At the DFT (PBEsol) level, a (100) slab of Sr2TiSnO6 [I4/m] (8.4-Å-thick slab) shows a theoretical band gap of 2.50 eV.

In experiments on La3NbO7 (Cmcm), the volume is 15.01 Å³/atom (diffraction). According to DFT (r2SCAN), La3NbO7 [Cmcm] has a volume of 14.9 Å³/atom.

According to MACE-MPA-0 (machine-learned potential), the (11-20) surface of CdHg4S5 [R3m] (8.3 Å film) has a surface energy of 0.18 J/m2.

According to DFT (PBE), neutral antisite zinc on the platinum sublattice (ZnPt) (12-fold site) in Pt5ZnP [P4/mmm] (28-site supercell) has a density of states within about 0.4 eV of the Fermi level of 0.300 states/eV per atom.

According to SevenNet-l3i5 (machine-learned potential), a 2D sheet of NbW3Te2S2Se4 has a formation energy of -0.57 eV/atom.

At the DFT (PBEsol) level, a (001) slab of SnC [Fm-3m] (7.1-Å-thick slab) shows a surface energy of 0.90 J/m2.

At the HSE06+D3(BJ) level, a 2D sheet of CdI2-type MgI2 (2 monolayers) shows a theoretical smallest direct gap of 4.955 eV.

According to DFT (PBE), substitutional hydrogen on the oxygen site (HO) (next to 1 Mo) in WMoO6 [P4/n] (sublattice concentration 1/24) has a mean distance from the doped site to its nearest neighbour of 1.769 Å.

At the PET-OMAD-S (machine-learned potential) level, a (010) slab of Y3AlO6 [Cm] (5.2-Å-thick slab) shows a surface energy of 1.04 J/m2.

According to rigid-ion Morse (force field), the (001) surface of TiGeO4 [P-421m] (17.6 Å film) has a surface energy of 2.39 J/m2.

When TiSi2 (Fddd) is measured, the work function is 3.95 eV. According to DFT (r2SCAN), a (100) slab of C49 TiSi2 [Cmcm] (5.3-Å-thick slab) has a work function of 4.34 eV.

According to PBE+D3(BJ), a neutral W interstitial in NbWMo2S8 [Pmm2] (24-atom cell, from the pure elements) has a formation energy of 1.00 eV.

At the DFT-LDA level, TaMoN2 [P-3m1] (remark: without LO-TO splitting) shows a highest zone-center phonon of 622 cm-1.

At the HSEsol level, a (11-20) slab of TlBiSeTe [R3m] (6.5-Å-thick slab) (remark: doubtful: the step to a band edge, which was taken from another method's bands, may not hold here) shows a theoretical band gap of 0.41 eV.

According to DFT (PBEsol), substitutional arsenic on the silicon site (AsSi) in LaCu2Si2 [I4/mmm] (sublattice concentration 1/10) has a density of states within about 0.4 eV of the Fermi level of 0.242 states/eV per atom.

According to rVV10, a neutral native germanium interstitial (Ge_i) in GeBiSb3Te7 [P3m1] (36-atom supercell, elemental reference states) (remark: doubtful) has a formation energy of 1.81 eV.